## lead selenide (Cmcm)
DFT-LDA results
mean atomic volume: 27 Å3/atom
measured: PbSe (Fm-3m): volume = 28.71 Å³/atom (diffraction)

## TiSe2, sheet
vdW-DF-cx results
work function φ: 5.5 eV

## TiGeO4 (P-421m)
DFT (PBE) results
mean atomic volume: 10 Å3/atom

## scheelite-type hafnium silicate (I41/a)
DFT (PBEsol) results
remark: without LO-TO splitting
ω_max(Γ): 878 cm^-1
measured: HfSiO4 (I41/amd): highest zone-centre phonon = 1018 cm⁻¹ (Raman spectroscopy)

## Sn3HfO8 (Pmmm), +1.5% shear, axes [100] and [001]
rev-vdW-DF2 results
hole effective mass mh* harmonically averaged over directions: 1.662 m_0

## HgCsAs3O6 (R3)
DFT-LDA results
remark: doubtful: it includes the strain energy of another functional's geometry
heat of formation: -1.3 eV atom⁻¹

## Au2LiLa3O6 (C2/m)
revPBE results
calculated Eg^dir: 3.222 eV

## Ti3HfSi4 (Pmn21), (001) in-plane biaxial strain of -1%
DFT-LDA results
ΔE vs. the undeformed cell: 3.519 meV atom⁻¹
avg. in-plane stress (+ = tension): -3.652 GPa

## Sn2PbMn2 (Cmce)
DFT (PBE) results
heat of formation: 0.2 eV atom⁻¹

## ScIn2GaO6 (R3), +3% biaxial strain in the (0001) plane, other dimensions held
DFT (PBE) results
calculated bandgap energy: 1.9 eV

## NiFeP (Pm)
DFT (PBE) results
calculated bandgap energy: 0.0 eV

## TlKCl2 (P-3m1)
DFT-LDA results
bulk modulus: 26 GPa

## zinc germanium nitride (R3m), +1% [0001] uniaxial strain
DFT (PBEsol) results
avg. transverse strain εT: -0.196 %

## TiSiC2 (P63mc)
SevenNet-0 (machine-learned potential) results
arithmetic mean of the Voigt and Reuss shear moduli: 64.71 GPa
Young's modulus (Voigt–Reuss–Hill average): 174.1 GPa
elastic constant C11: 305.1 GPa
elastic constant C12: 144.1 GPa
elastic constant C13: 126.0 GPa
elastic constant C33: 285.5 GPa

## zinc-blende HgSe (F-43m), -2.4% biaxial strain in the (111) plane
MACE-MPA-0 (machine-learned potential) results
min. optical phonon freq. at Γ (imag. as negative): 110.7 cm^-1

## KMoS2 (P-1), +2% uniaxial strain along [100]
DFT (PBEsol) results
unit-cell parameter a: 6.891 Å
b-axis length: 6.892 Å
length of lattice vector c: 7.445 Å
theoretical density: 4.306 g/cc
average nearest-neighbor distance: 2.547 Å
shortest bond length from S to its first coordination sphere: 2.359 Å

## SnSi3Ge4 (Cm)
GFN1-xTB (tight binding) results
mean atomic volume: 24 Å3/atom

## TaWS4 (P-6m2)
SCAN results
DOS within ~0.2 eV of EF: 0.377 states/eV per atom

## Hf3Zr2Si4N (R3m)
DFT (PBE) results
DOS within ~0.2 eV of EF: 0.440 states/eV per atom

## La2TiCoO6 (Fm-3m), at 16 GPa
MACE-MPA-0 (machine-learned potential) results
mean atomic volume: 11 Å3/atom

## InAl3N4 (P-43m), at p = 4.5 GPa
PBE+D4 results
calculated bandgap energy: 2.6 eV

## cobalt aluminide (P213)
SevenNet-0 (machine-learned potential) results
arithmetic mean of the Voigt and Reuss shear moduli: 45.12 GPa
Young's modulus (Voigt–Reuss–Hill average): 123.1 GPa
elastic constant C11: 215.6 GPa
elastic constant C12: 117.8 GPa
elastic constant C44: 42.78 GPa
measured: CoAl (B2, Pm-3m): Young's modulus = 300 GPa (250 K)

## SiO2 (C2), -3% uniaxial strain along [010]
optB88-vdW results
calculated bandgap energy: 6.3 eV
measured: unstrained SiO2 (phase not stated): band gap = 9.2 eV

## lead(II) oxide, two-dimensional (2D) nanosheet, +3% equibiaxial in-plane strain
PBE0 results
calculated bandgap energy: 3.9 eV